| formula | symmetry | system | measured | functional | remark | result |
|---|---|---|---|---|---|---|
| PdFeSi₄ | No. 166 | -2.25% biaxial strain parallel to (0001), zero out-of-plane strain | - | PET-OMAD-S (machine-learned potential) | - | elastic strain energy 16.22 meV atom⁻¹; mean biaxial stress (tension positive) -8.766 GPa |
| cubic perovskite strontium titanium trioxide | - | shear strain of +2.25% between the [110] and [001] directions | - | vdW-DF-C09 | - | elastic strain energy 2.251 meV atom⁻¹; shear component of the stress tensor 2.704 GPa |
| MoTaS₄ | No. 6 | biaxial ε∥ = -2.4%, (001) plane | - | PBE+D3(BJ) | - | a 5.479 Å; b-axis lattice constant 3.157 Å; lattice parameter c 6.198 Å; density 6.574 g/cm³; average nearest-neighbor distance 2.407 Å; d_min(Mo–first shell) 2.401 Å |
| AlGa₂N₃ | No. 156 | - | - | GGA-PBEsol | - | me* 0.22 mₑ |
| Ti₆BSi₂ | No. 189 | +3% biaxial strain parallel to (0001), zero out-of-plane strain | - | PET-OMAD-S (machine-learned potential) | - | elastic strain energy 26.29 meV atom⁻¹; mean biaxial stress (tension positive) 9.069 GPa |
| Li4TaBiNb2O12 | R3 | +3% uniaxial strain along [0001], other dimensions held | - | SevenNet-l3i5 (machine-learned potential) | - | elastic strain energy 6.158 meV atom⁻¹; uniaxial stress (+ tensile, − compressive) 5.721 GPa |
| PdMg4 | Ccce | - | - | PET-OMat-S (machine-learned potential) | - | lowest zone-center optical phonon frequency (negative if imaginary) 57.02 cm-1 |
| Sn₄S₇Se | No. 8 | under uniaxial strain of -1% in the [001] direction | - | PBE+D3(BJ) | - | elastic strain energy 0.830 meV atom⁻¹; uniaxial stress (+ tensile, − compressive) -1.123 GPa |
| K3NaCu4Mo4N8 | I-4m2 | at 1.5 GPa | - | RPBE | - | mean density of states in a window of roughly ±0.4 eV centred on EF 0.566 states/eV per atom |
| CdHg₆Li | No. 123 | at the lattice parameters of LiAu₆Cd | - | GGA-PBEsol | - | average nearest-neighbor distance 2.819 Å; mean distance d_avg of the 12 nearest atoms from the Hg site 2.867 Å |
| C11b moly disilicide | - | - | highest zone-centre phonon 440 cm⁻¹ (Raman scattering) | MACE-MPA-0 (machine-learned potential) | without LO-TO splitting | highest optical phonon frequency at Γ 387 cm-1 |
| Ag₆GeMoS₈ | No. 6 | - | - | PET-OMat-S (machine-learned potential) | - | G_Hill 12.60 GPa; Young's modulus (Voigt–Reuss–Hill average) 34.72 GPa; Poisson's ratio from the Hill-averaged bulk and shear moduli 0.378; polycrystalline P-wave velocity 3.663 km/s; transverse elastic wave velocity in the polycrystal 1.623 km/s; θD^el 191.0 K |
| WHfO₅ | No. 31 | biaxial ε∥ = +2%, (100) plane | - | HSE06@PBE | - | computed smallest direct gap 2.748 eV |
| NiAs-type chromium monoselenide | No. 194 | - | - | GGA-PBEsol | not the ground state | magnetic moment 1.89 μB/atom |
| Ti₂NiFeO₆ | No. 146 | biaxial ε∥ = +2%, (0001) plane | - | PBE+U | - | highest spin moment of any atom 3.439 μ_B |
| Os₂ThGe₂ | No. 139 | - | - | GGA-PBEsol | - | elastic stiffness c33 277.8 GPa; elastic stiffness c44 82.64 GPa; Poisson's ratio from the Hill-averaged bulk and shear moduli 0.310; polycrystalline P-wave velocity 4.543 km/s; transverse elastic wave velocity in the polycrystal 2.382 km/s; θD^el 302.5 K |
| WSO₆ | No. 99 | - | - | GGA-PBEsol | doubtful: the cell is unstable against strain in DFT | elastic stiffness c11 405.3 GPa; elastic stiffness c12 153.3 GPa; elastic stiffness c13 49.89 GPa; elastic stiffness c33 93.10 GPa; elastic stiffness c44 41.36 GPa |
| Fe₂ScKO₄ | No. 123 | - | - | PET-OMat-S (machine-learned potential) | - | B0 72 GPa |
| Si2GeP4 | P21/m | - | - | r²SCAN | - | a 9.786 Å; b-axis lattice constant 3.685 Å; lattice parameter c 9.822 Å; density 2.713 g/cm³; average nearest-neighbor distance 2.242 Å; β (conventional cell) 119.1 deg |
| Ru2PtNi | P3m1 | - | - | optB88-vdW | - | average vF 3.064 10⁵ m/s |
| TiVGa5 | Pmc21 | - | - | PW91 | - | mean density of states in a window of roughly ±0.4 eV centred on EF 0.493 states/eV per atom |
| ZnIn2SiO6 | P-6m2 | - | - | MACE-MPA-0 (machine-learned potential) | without LO-TO splitting | highest optical phonon frequency at Γ 983 cm-1 |
| CuCrO2F2 | P21/m | - | - | PBE+U | - | highest spin moment of any atom 2.240 μ_B |
| zinc-blende GaP | F-43m | - | smallest direct gap 2.78 eV (E0 end point of the alloy series) | PBE0 | - | computed smallest direct gap 3.432 eV |
| In₅P₃As₂ | No. 8 | - | - | PET-OMAD-S (machine-learned potential) | - | θD^el 264.3 K |
| Cd₄SSeTe₂ | No. 156 | - | - | MACE-MPA-0 (machine-learned potential) | without LO-TO splitting | highest optical phonon frequency at Γ 243 cm-1 |
| Zr₄GeAs₇ | No. 6 | - | - | PET-MAD-S 1.6 (machine-learned potential) | - | enthalpy of formation -0.92 eV per atom |
| GaIn₂ScN₄ | No. 156 | biaxial ε∥ = +1.2%, (0001) plane | - | GGA-PBE | - | strain perpendicular to the (0001) plane -0.927 % |
| Ga₇As₃PSb₃ | No. 1 | - | - | GGA-PBE | - | enthalpy of formation -0.26 eV per atom |
| NbTa₂TiC₄ | No. 160 | biaxial ε∥ = +1%, (0001) plane | - | GGA-PBEsol | - | volume 10.9 Å^3/atom |
| Mg₂HgS₃ | No. 186 | - | - | r²SCAN | doubtful: it includes the strain energy of another functional's geometry | enthalpy of formation -1.15 eV per atom |
| ReV₂O₆ | No. 136 | - | - | PBE+U | - | volume 11.1 Å^3/atom |